Computed values

crystal & space group & system & experiment & method & remark & result \\
\hline
GaAlN2 & P3m1 & - & Al0.5Ga0.5N (alloy, wurtzite, P63mc): hole mobility = 2.7 cm²/(V s) (film, 2.2e+17 carriers per cm³, p-type, Mg-doped, on AlN/sapphire template) & PBEsol on HSE06 bands with spin–orbit coupling & doubtful & directionally averaged hole mobility at 300 K 43.64 cm²/Vs; hole mobility perpendicular to the c axis at 300 K 54.49 cm²/Vs; hole mobility along the c axis at 300 K 21.93 cm²/Vs \\
wurtzite boron arsenide & P6$_3$mc, #186 & ε_[0001] = -1.5%, uniaxial & - & PBEsol on HSE06 bands with spin–orbit coupling & doubtful & directionally averaged hole mobility at 300 K 5731 cm²/Vs; hole mobility parallel to the applied stress at 300 K 3443 cm²/Vs; 300 K mobility of holes averaged over directions perpendicular to the stress 6875 cm²/Vs \\
half-Heusler TiPtGe & F-43m & - & - & PBEsol on HSE06 bands with spin–orbit coupling & doubtful: the result may have an error that comes from the set-up or the analysis & directionally averaged hole mobility at 300 K 86.50 cm²/Vs \\
AlBNAs & R3m, #160 & biaxially strained by -2% in the (11$\bar{2}$0) plane & - & PBEsol on HSE06 bands with spin–orbit coupling & doubtful & directionally averaged hole mobility at 300 K 300.9 cm²/Vs; mean μ$_p$ within the strained plane at T = 300 K 293.8 cm²/Vs; hole mobility perpendicular to the strained plane at 300 K 315.1 cm²/Vs \\
TiSiC2 & R3m & at 1.5 GPa & - & PBEsol on HSE06 bands with spin–orbit coupling & - & directionally averaged hole mobility at 300 K 52.71 cm²/Vs; hole mobility perpendicular to the c axis at 300 K 36.13 cm²/Vs; hole mobility along the c axis at 300 K 85.87 cm²/Vs \\
InYSe$_2$ & R$\bar{3}$m, #166 & - & - & PBEsol on HSE06 bands with spin–orbit coupling & - & directionally averaged hole mobility at 300 K 143.1 cm²/Vs; hole mobility perpendicular to the c axis at 300 K 108.0 cm²/Vs; hole mobility along the c axis at 300 K 213.2 cm²/Vs \\
r-boron nitride & - & biaxially strained by +1% in the (0001) plane & unstrained BN (cubic, F-43m): hole mobility = 500 cm²/(V s) (300 K) & PBEsol on HSE06 bands with spin–orbit coupling & - & directionally averaged hole mobility at 300 K 136.3 cm²/Vs; mean μ$_p$ within the strained plane at T = 300 K 190.7 cm²/Vs; hole mobility perpendicular to the strained plane at 300 K 27.73 cm²/Vs \\
Si3Ge2Sn & I-4m2 & -1.2% uniaxial strain along [001] & - & PBEsol on HSE06 bands with spin–orbit coupling & - & directionally averaged hole mobility at 300 K 3610 cm²/Vs; hole mobility parallel to the applied stress at 300 K 3316 cm²/Vs; 300 K mobility of holes averaged over directions perpendicular to the stress 3757 cm²/Vs \\
BaS$_2$ (barium disulfide) & I4/mcm, #140 & biaxially strained by +0.5% in the (001) plane & - & PBEsol on HSE06 bands with spin–orbit coupling & - & directionally averaged hole mobility at 300 K 25.74 cm²/Vs; mean μ$_p$ within the strained plane at T = 300 K 33.91 cm²/Vs; hole mobility perpendicular to the strained plane at 300 K 9.408 cm²/Vs \\
MgSnN$_2$ (magnesium tin nitride) & I$\bar{4}$2d, #122 & ε_[100] = +2%, uniaxial & - & PBEsol on HSE06 bands with spin–orbit coupling & doubtful & directionally averaged hole mobility at 300 K 37.85 cm²/Vs; hole mobility parallel to the applied stress at 300 K 32.31 cm²/Vs; 300 K mobility of holes averaged over directions perpendicular to the stress 40.62 cm²/Vs \\
Si$_2$GeSn & Fmm2, #42 & under 1 GPa & - & PBEsol on HSE06 bands with spin–orbit coupling & - & directionally averaged hole mobility at 300 K 2109 cm²/Vs \\
BiRhYLi & F$\bar{4}$3m, #216 & - & - & PBEsol on HSE06 bands with spin–orbit coupling & - & directionally averaged hole mobility at 300 K 253.0 cm²/Vs \\
CdPtNbLi & F$\bar{4}$3m, #216 & - & - & PBEsol on HSE06 bands with spin–orbit coupling & - & directionally averaged hole mobility at 300 K 635.4 cm²/Vs \\
RbKMg2Sb2 & P4mm & - & - & PBEsol on HSE06 bands with spin–orbit coupling & - & directionally averaged hole mobility at 300 K 44.99 cm²/Vs; hole mobility perpendicular to the c axis at 300 K 65.20 cm²/Vs; hole mobility along the c axis at 300 K 4.571 cm²/Vs \\
RuNbSb half-Heusler & - & biaxially strained by -2.4% in the (001) plane & - & PBEsol on HSE06 bands with spin–orbit coupling & - & directionally averaged hole mobility at 300 K 122.5 cm²/Vs; mean μ$_p$ within the strained plane at T = 300 K 101.9 cm²/Vs; hole mobility perpendicular to the strained plane at 300 K 163.8 cm²/Vs \\
wurtzite beryllium sulphide & P6$_3$mc, #186 & - & - & PBEsol on HSE06 bands with spin–orbit coupling & - & directionally averaged hole mobility at 300 K 167.7 cm²/Vs; hole mobility perpendicular to the c axis at 300 K 190.9 cm²/Vs; hole mobility along the c axis at 300 K 121.2 cm²/Vs \\
ScRbSe$_2$ & P$\bar{3}$m1, #164 & - & - & PBEsol on HSE06 bands with spin–orbit coupling & - & directionally averaged hole mobility at 300 K 38.81 cm²/Vs; hole mobility perpendicular to the c axis at 300 K 54.19 cm²/Vs; hole mobility along the c axis at 300 K 8.047 cm²/Vs \\
GeSi3 & P-6m2 & - & - & PBEsol on HSE06 bands with spin–orbit coupling & doubtful & directionally averaged hole mobility at 300 K 3382 cm²/Vs; hole mobility perpendicular to the c axis at 300 K 4336 cm²/Vs; mean μ$_p$ within the strained plane at T = 300 K 4336 cm²/Vs \\
BSe (boron monoselenide) & R$\bar{3}$m, #166 & under 0.5 GPa & - & PBEsol on HSE06 bands with spin–orbit coupling & doubtful & directionally averaged hole mobility at 300 K 360.1 cm²/Vs; hole mobility along the c axis at 300 K 623.9 cm²/Vs \\
2H-tungsten diselenide & P6$_3$/mmc, #194 & ε_[11$\bar{2}$0] = +0.5%, uniaxial & WSe2 (P63/mmc): hole mobility = 200 cm²/(V s) (single crystal, 1e+17 carriers per cm³, p-type, as-grown) & PBEsol on HSE06 bands with spin–orbit coupling & - & directionally averaged hole mobility at 300 K 473.9 cm²/Vs; hole mobility parallel to the applied stress at 300 K 558.7 cm²/Vs; 300 K mobility of holes averaged over directions perpendicular to the stress 431.5 cm²/Vs \\
Ga3P2As & I-4m2 & - & - & PBEsol on HSE06 bands with spin–orbit coupling & - & directionally averaged hole mobility at 300 K 339.7 cm²/Vs; hole mobility perpendicular to the c axis at 300 K 356.4 cm²/Vs; hole mobility along the c axis at 300 K 306.4 cm²/Vs; mean μ$_p$ within the strained plane at T = 300 K 356.4 cm²/Vs; hole mobility perpendicular to the strained plane at 300 K 306.4 cm²/Vs \\
MgGeN$_2$ (magnesium germanium nitride) & I$\bar{4}$2d, #122 & biaxially strained by -3.6% in the (110) plane & - & PBEsol on HSE06 bands with spin–orbit coupling & doubtful & directionally averaged hole mobility at 300 K 45.32 cm²/Vs; mean μ$_p$ within the strained plane at T = 300 K 45.34 cm²/Vs \\
GaYN$_2$ & P$\bar{4}$m2, #115 & ε_[100] = +0.5%, uniaxial & - & PBEsol on HSE06 bands with spin–orbit coupling & - & directionally averaged hole mobility at 300 K 42.54 cm²/Vs; hole mobility parallel to the applied stress at 300 K 32.20 cm²/Vs; 300 K mobility of holes averaged over directions perpendicular to the stress 47.71 cm²/Vs \\
TiSi$_3$C$_4$ & P3m1, #156 & ε_[1$\bar{1}$00] = +1.6%, uniaxial & - & PBEsol on HSE06 bands with spin–orbit coupling & - & directionally averaged hole mobility at 300 K 163.6 cm²/Vs; hole mobility parallel to the applied stress at 300 K 82.48 cm²/Vs; 300 K mobility of holes averaged over directions perpendicular to the stress 204.2 cm²/Vs \\
Sn$_2$GeSi$_5$ & P$\bar{4}$2m, #111 & ε_[110] = +4.5%, uniaxial & - & PBEsol on HSE06 bands with spin–orbit coupling & doubtful & directionally averaged hole mobility at 300 K 1847 cm²/Vs; hole mobility parallel to the applied stress at 300 K 329.5 cm²/Vs; 300 K mobility of holes averaged over directions perpendicular to the stress 2605 cm²/Vs \\
Al$_3$GaN$_4$ & P$\bar{4}$3m, #215 & biaxially strained by +1.5% in the (111) plane & - & PBEsol on HSE06 bands with spin–orbit coupling & doubtful & directionally averaged hole mobility at 300 K 50.87 cm²/Vs; hole mobility perpendicular to the strained plane at 300 K 119.4 cm²/Vs \\
PbSnS$_2$ & Pm, #6 & - & - & PBEsol on HSE06 bands with spin–orbit coupling & - & directionally averaged hole mobility at 300 K 84.06 cm²/Vs \\
Li3Sb & Fm-3m & +1% biaxial strain in the (001) plane & - & PBEsol on HSE06 bands with spin–orbit coupling & doubtful: the differences between the cells may be largely numerical noise or rounding & directionally averaged hole mobility at 300 K 98.30 cm²/Vs; mean μ$_p$ within the strained plane at T = 300 K 99.17 cm²/Vs; hole mobility perpendicular to the strained plane at 300 K 96.54 cm²/Vs \\
SnSiGe$_2$ & P$\bar{4}$m2, #115 & biaxially strained by -2.25% in the (001) plane & - & PBEsol on HSE06 bands with spin–orbit coupling & doubtful & directionally averaged hole mobility at 300 K 4035 cm²/Vs; hole mobility perpendicular to the strained plane at 300 K 3943 cm²/Vs \\
Li2InAsS4 & I-42m & - & - & PBEsol on HSE06 bands with spin–orbit coupling & - & directionally averaged hole mobility at 300 K 11.80 cm²/Vs; hole mobility perpendicular to the c axis at 300 K 14.45 cm²/Vs; hole mobility along the c axis at 300 K 6.513 cm²/Vs \\
Si$_3$GeSn$_2$ & I$\bar{4}$m2, #119 & - & - & PBEsol on HSE06 bands with spin–orbit coupling & - & directionally averaged hole mobility at 300 K 2110 cm²/Vs; hole mobility perpendicular to the c axis at 300 K 2198 cm²/Vs; hole mobility along the c axis at 300 K 1933 cm²/Vs; mean μ$_p$ within the strained plane at T = 300 K 2198 cm²/Vs; hole mobility perpendicular to the strained plane at 300 K 1933 cm²/Vs \\
BP (boron phosphide) & R$\bar{3}$m, #166 & - & BP (F-43m): hole mobility = 500 cm²/(V s) (1e+18 carriers per cm³, 295 K); BP (adamantine, F-43m): hole mobility = 500 cm²/(V s) (300 K, Hall mobility); BP (zincblende, F-43m): hole mobility = 500 cm²/(V s) (300 K, heavy holes) & PBEsol on HSE06 bands with spin–orbit coupling & doubtful & directionally averaged hole mobility at 300 K 2801 cm²/Vs; hole mobility perpendicular to the c axis at 300 K 947.5 cm²/Vs; hole mobility along the c axis at 300 K 6507 cm²/Vs \\